MnBaCs2Br6 (No. 164) | r2SCANh | magnetic moment: 0.50 μB per atom
ZnCu2I4 (No. 121) | HSE06 | calculated minimum direct band gap: 3.092 eV [lab value: ZnCu2I4 (I-42m): band gap = 3.1 eV (film, optical absorption)]
Sr2Cu2ZnO2Se2 (I4/mmm) | rMS-RPBEl | average volume per atom: 17.3 A^3/atom
Ga2BaH6 (No. 160) | r2SCAN+D3(BJ) | average volume per atom: 16.0 A^3/atom
Al4In3P7 (No. 160) | SOGGA11 | formation enthalpy: -0.50 eV atom⁻¹
AlPtSr2 (No. 160) | r2SCAN+SOC (remark: doubtful: it includes the strain energy of another functional's geometry) | formation enthalpy: -0.70 eV atom⁻¹
Rh2Mg (No. 227) | PET-OMat-S (machine-learned potential) | speed of sound (longitudinal, polycrystalline): 5.541 km s⁻¹ | polycrystalline transverse sound velocity: 2.857 km s⁻¹ | θD from elastic constants: 376.6 K
Fe2RuCo3Ga6 (C2/m) | PBEsol | bulk modulus K: 204 GPa